DFT results

Q: What does r2SCAN+U and HSE06 give for Cu2Mn3O8 [C2/m]?
A: The position of the strongest infrared absorption band is 496 cm^-1, the absolute infrared intensity of the most intense band is 2265 km/mol, the ΣI_IR is 11035 km/mol and the ω$_{LO}$,max is 717 cm^-1.

Experiment gives MoN (P63mc) a volume of 10.01 Å³/atom (diffraction).
Q: What does DFT (r2SCAN) give for molybdenum mononitride (MoN) [Pnma, #62]?
A: The volume is 10.1 Å³/atom.

Q: What does DFT (r2SCAN) give for EuCuTeO6 [P-31c]?
A: The rms displacement of Eu along c at 298 K is 0.066 Å, the u$_{rms}$ of Eu perpendicular to c at 298 K is 0.077 Å, the rms displacement of Cu along c at 298 K is 0.075 Å, the u$_{rms}$ of Cu perpendicular to c at 298 K is 0.061 Å, the rms displacement of Te along c at 298 K is 0.066 Å and the u$_{rms}$ of Te perpendicular to c at 298 K is 0.057 Å.

Task: estimate the r2SCAN and r2SCAN+rVV10 result for gold monocyanide (AuCN) [P6mm, #183] (remark: signs depend on the cell's orientation).
Answer: linear EO (Pockels) coefficient r$_{51}$ -1.78 pm/V, linear EO (Pockels) coefficient r$_{13}$ -1.22 pm/V and linear EO (Pockels) coefficient r$_{33}$ 0.60 pm/V

Task: estimate the DFT (r2SCAN) result for dibarium trisilicate (Ba$_{2}$Si$_{3}$O$_{8}$) [P2$_{1}$, #4] (300 K).
Answer: a-axis lattice thermal conductivity 1.2 W m-1 K-1, LTC along the b-axis 2.1 W m-1 K-1 and lattice thermal conductivity along the c axis 1.4 W m-1 K-1

Q: What does r2SCAN and HSE06 give for RuRhSr$_{2}$O$_{8}$ [P1, #1]?
A: The maximum longitudinal piezoelectric stress coefficient is 1.42 C/m², the highest longitudinal piezoelectric charge constant d is 16.9 pC/N, the maximum shear piezoelectric charge constant is 30.9 pC/N, the magnitude of the hydrostatic piezoelectric coefficient d$_{h}$ is 3.1 pC/N, the max. longitudinal piezo voltage constant g is 94.5 mV m/N and the largest electromechanical coupling k_t² is 7.0 %.

Task: estimate the r2SCAN + SOC result for AgLaSb$_{2}$ [P4/nmm, #129] (remark: The undoped crystal's own electrons and holes change the coefficient by 10 μV/K or more up to 10²¹ per cm³ at 300 K, up to 10²¹ at 600 K and up to 10²¹ at 900 K, and the second set's often at heavier doping and lower temperature too. Those values, of which some even have their sign reversed, hang on the overlap, and on giving electrons and holes the same relaxation time. r2SCAN can close a real gap).
Answer: n$_{i}$ at 300 K 8.8e+20 cm⁻³, n$_{i}$ at 600 K 9.2e+20 cm⁻³ and n$_{i}$ at 900 K 9.9e+20 cm⁻³

Task: estimate the PBEsol + SOC result for Zn$_{3}$Pt [I4/mmm, #139].
Answer: ħω_p 6.3 eV, RMS Fermi speed 0.96 ×10⁶ m/s, ω$_{log}$ 11 meV, Allen–Dynes root-mean-square phonon frequency ω$_{2}$ 13 meV, λ⟨(ħω)²⟩ 63 meV² and median phonon energy weighted by α²F(ω)/ω 10 meV

Q: What does r2SCAN+rVV10 give for Ga$_{2}$MgTe$_{4}$ [R$\bar{3}$m, #166] (300 K)?
A: The frequency at which the normalised accumulated lattice thermal conductivity reaches 50% is 39 cm^-1 and the frequency at which the normalised accumulated lattice thermal conductivity reaches 90% is 76 cm^-1.

Task: estimate the r2SCAN + SOC result for electron transport in BiAgO$_{2}$ [P2$_{1}$/m, #11].
Answer: largest ratio of power factor to scattering time at 300 K with a thermopower of at least 100 μV/K in magnitude 2.9 ×10¹⁰ W/(m K² s), largest ratio of power factor to scattering time at 600 K with a thermopower of at least 100 μV/K in magnitude 7.9 ×10¹⁰ W/(m K² s) and largest ratio of power factor to scattering time at 900 K with a thermopower of at least 100 μV/K in magnitude 20 ×10¹⁰ W/(m K² s)

Task: estimate the DFT (r2SCAN) result for TiPtSr$_{2}$O$_{6}$ [P2$_{1}$/c, #14].
Answer: one-dimensional r.m.s. amplitude of vibration of strontium atoms at 298 K 0.086 Å, one-dimensional r.m.s. amplitude of vibration of platinum atoms at 298 K 0.053 Å, one-dimensional r.m.s. amplitude of vibration of titanium atoms at 298 K 0.066 Å and one-dimensional r.m.s. amplitude of vibration of oxygen atoms at 298 K 0.091 Å

Q: What does DFT (r2SCAN) give for DyRbO$_{2}$ [R$\bar{3}$m, #166] (300 K)?
A: The median phonon MFP for thermal transport is 19 nm, the thermal-conductivity-weighted median phonon group velocity is 2.4 km/s and the median lifetime of the phonons responsible for heat conduction is 8.7 ps.

Task: estimate the DFT (r2SCAN) result for Rh$_{2}$MnTe$_{2}$Se$_{2}$ [C2/m, #12].
Answer: √⟨u_a²⟩ of Te at 298 K 0.091 Å, RMS atomic displacement (Te, b axis, 298 K) 0.080 Å, rms displacement of Te along c at 298 K 0.080 Å, √⟨u_a²⟩ of Se at 298 K 0.090 Å, RMS atomic displacement (Se, b axis, 298 K) 0.083 Å and rms displacement of Se along c at 298 K 0.083 Å

Task: estimate the r2SCAN+U result for Sr4TaVO8 [Cmmm].
Answer: energy above the hull (EAH) 0.0 meV per atom, mass density 5.98 g/cm^3 and ΔE$_{f}$ with SOC -3.202 eV per atom

Task: estimate the r2SCAN+rVV10 result for TlCl2 [I41/a].
Answer: average frequency weighted by the Tl partial VDOS 60 cm^-1 and average frequency weighted by the Cl partial VDOS 142 cm^-1

Task: estimate the DFT (r2SCAN) result for Zr2CuGe4 [Cmcm].
Answer: max. phonon frequency 259 cm^-1, phonon band centre 168 cm^-1, first-moment Debye temperature 323 K, largest frequency gap in the phonon band structure 0 cm^-1, phonon zero-point energy E$_{ZP}$ 31.3 meV per atom and c$_{v}$ at 298 K 0.307 J g⁻¹ K⁻¹